Simulation summary

| crystal | symmetry | method | result | experiment |
|---|---|---|---|---|
| orthorhombic CaZrO3 | Pnma | r2SCAN | electronic permittivity by r2SCAN 4.26 | - |
| Cd4ZnO5 | Cmc21 | HSE06 | computed band gap 1.29 eV | Cd0.8Zn0.2O (alloy, Fm-3m): optical gap = 2.52 eV (film, Optical gap) |